First-principles data

GeSiC2 (P3m1), neutral Ge-on-C antisite (next to 4 Si), 32-atom cell by HSE06 → calculated maximum gap around the Fermi energy 1.012 eV, calculated E_LUMO − E_HOMO 1.012 eV
trigonal S1 Se5 Sn3 (#157), V_{Sn}^0, 27 atoms/cell by r2SCAN+D3(BJ) (remark: doubtful: the cell, or its vacuum, may be too small for this result) → calculated maximum gap around the Fermi energy 0.741 eV, calculated E_LUMO − E_HOMO 0.741 eV; vs experimental value: undoped S1 Se5 Sn3 (alloy, P-3m1): optical gap 1.41 eV (300 K, piezoreflectance)
wurtzite ZnO (P63mc), neutral H interstitial, 36-atom cell by SCAN → calculated maximum gap around the Fermi energy 1.091 eV, calculated E_LUMO − E_HOMO 0.000 eV; vs experimental value: undoped ZnO (P63mc): band gap 3.2 eV (300 K)
trigonal Ba3 O9 Sr1 Ta2 (#164) by r2SCANh → calculated maximum gap around the Fermi energy 4.875 eV, calculated E_LUMO − E_HOMO 4.875 eV
edgarbaileyite (Hg6Si2O7), Cd_{Hg} (site 2 of 2), x_Cd = 8.33% by PBEsol → calculated maximum gap around the Fermi energy 1.205 eV, calculated E_LUMO − E_HOMO 1.205 eV
RbCl (Cmmm), Ba substituting for Rb, under -1.2% of biaxial strain in the (110) plane, 12.5% Ba by PBEsol (remark: doubtful: the moment doesn't fit the electron count, so bands are partly filled on this k-mesh) → calculated maximum gap around the Fermi energy 4.899 eV, calculated E_LUMO − E_HOMO 0.000 eV; vs experimental value: undoped RbCl (Fm-3m): band gap 8.3 eV
tetragonal As4 Be2 Ge1 Si1 (#82), Sb_{Si}, 1 out of 5 by PBE0 (remark: doubtful: the k-mesh, or the interpolation on it, may be too coarse) → calculated maximum gap around the Fermi energy 1.300 eV
trigonal S1 Se1 Sn1 (#156) by HSE06@PBE → calculated maximum gap around the Fermi energy 0.920 eV, calculated E_LUMO − E_HOMO 0.920 eV; vs experimental value: S1 Se1 Sn1 (alloy, P-3m1): band gap 1.59 eV (nanostructure, diffuse reflectance)
cubic strontium titanium oxide by HSE06 → calculated maximum gap around the Fermi energy 3.295 eV, calculated E_LUMO − E_HOMO 3.295 eV; vs experimental value: band gap 3.2 eV (298 K)
monoclinic PZT 50/50 (#6), H_{i}^0, 30 atoms/cell by r2SCANh (remark: doubtful) → calculated maximum gap around the Fermi energy 2.727 eV, total spin moment ms of the cell 0.999 Bohr magnetons, largest local magnetic moment (spin contribution) 0.528 Bohr magnetons
zinc-blende GaP (F-43m), Zn substituting for Ga, 1 in 16 by PBE → calculated maximum gap around the Fermi energy 1.527 eV, calculated E_LUMO − E_HOMO 0.000 eV; vs experimental value: undoped GaP (zincblende, F-43m): band gap 2.25 eV (300 K)
cubic Fe1 Nb1 P1 (#216), Te_{P}, x_Te = 25% by PBEsol → calculated maximum gap around the Fermi energy 0.329 eV, calculated E_LUMO − E_HOMO 0.000 eV